Calculated properties

When a sheet of α-GeSe (space group Pnma) (3 layers) is calculated with HSE06@PBE, the ionization potential (IP) is 4.82 eV. As measured, GeSe (orthorhombic (GeS-type, Pnma)) has an ionisation energy of 5.47 eV (photoemission).
When the (001) surface plane of rock-salt lead telluride (space group Fm$\bar{3}$m, no. 225) (19.3 Å thin film) is calculated with r²SCAN, the ionization potential (IP) is 4.70 eV. In experiments on PbTe (Fm-3m), the ionisation energy is 5 eV (photoemission threshold).
We ran PBE0@PBE on the (001) surface plane of magnesium fluoride (MgF$_{2}$) (space group Pa$\bar{3}$, no. 205) (10.0 Å thin film) and found that its ionization potential (IP) is 10.49 eV.
We ran rev-vdW-DF2 on the (11-20) surface of TaSiC2 (space group R3m) (6.4 Å film) and found that its ionization potential (IP) is 4.51 eV.
We ran HSE06@PBE on the (100) surface plane of Cd$_{3}$SeTe$_{2}$ (space group I$\bar{4}$m2, no. 119) (4.5 Å thin film) and found that its ionization potential (IP) is 5.81 eV.
When an isolated sheet of PtZrSn₂Te₂S₂Se₄ is calculated with GGA-PBE (remark: doubtful), the ionization potential (IP) is 5.12 eV.
We ran GGA-PBEsol on a slab model of the (010) surface of cadmium stannate (Cd$_{2}$SnO$_{4}$) (about 10 Å thick, with germanium in place of the outermost cadmium) and found that its ionization potential (IP) is 6.02 eV.
We ran PBEsol+D3(BJ) on the (11-20) surface of InGaZnO4 (space group R3m) (6.6 Å film) and found that its ionization potential (IP) is 6.38 eV.